Crystal & Space group & Case & experiment & Method & Remark & Result \\
\hline
fluorite-type PtSn2 & - & neutral tin-on-platinum antisite defect, 24-atom cell, Sn-rich & - & PBE & doubtful & defect formation energy 1.39 eV \\
Ag3Pd & Pm-3m & - & - & PBEsol & - & density of states within about 0.4 eV of the Fermi level 0.272 states/eV per atom; shear modulus (Hill average) 40.87 GPa; Young's modulus (Hill average) 111.5 GPa; energy of mixing from Ag and Pd in the Fm-3m structure -47.25 meV/atom; Poisson's ratio (Hill average) 0.364; longitudinal speed of sound in a polycrystal 4.147 km/s \\
Li2AgGe & Fm-3m & (110) surface plane, 6.6 Å film & - & LDA & doubtful: it includes the strain energy of another functional's geometry & surface energy 0.99 J/m2 \\
B1 strontium telluride & - & - & - & PBE & - & volume 37.7 Å³/atom \\
KSbS2 & C2/c & (001) surface plane, 11.9 Å film & bulk KSbS2 (C2/c): band gap = 1.67 eV (polycrystal, 300 K, database entry flagged as not calculated) & PBE & - & calculated smallest direct gap 1.472 eV \\
PbFCl-type zirconium oxysulfide & - & (100) surface plane, 10.7 Å film & - & PBEsol & - & calculated band gap 1.42 eV \\
cuprous oxide & Pn-3m & (111) surface plane, 9.8 Å film & ionisation energy = 5.78 eV ((111) face, 90 K, 6 eV laser photoemission) & PBEsol & - & ionization energy 4.86 eV \\
La2HfZrO7 & Imma & - & - & HSE06 & doubtful: it includes the strain energy of another functional's geometry & energy of mixing from La2Zr2O7 and La2Hf2O7 in the Fd-3m structure 0.136 meV/atom \\
Ga3AlP3As & R3m & (11-20) surface plane, 7.8 Å film & - & PET-OMAD-S (machine-learned potential) & - & surface energy 0.83 J/m2 \\
ScGaAlN3 & Imm2 & (010) surface plane, 8.7 Å film & - & r2SCAN & - & ionization energy 4.61 eV \\
bismuth phosphide & R3m & (11-20) surface plane, 10.2 Å film & - & PBEsol & - & electron affinity 4.28 eV \\
Al4PAsSb2 & R3m & (11-20) surface plane, 6.3 Å film & - & PBE & - & mean distance to the nearest neighbour 2.509 Å; distance between the film's outermost nuclei 5.022 Å; shortest distance between two atoms 2.335 Å \\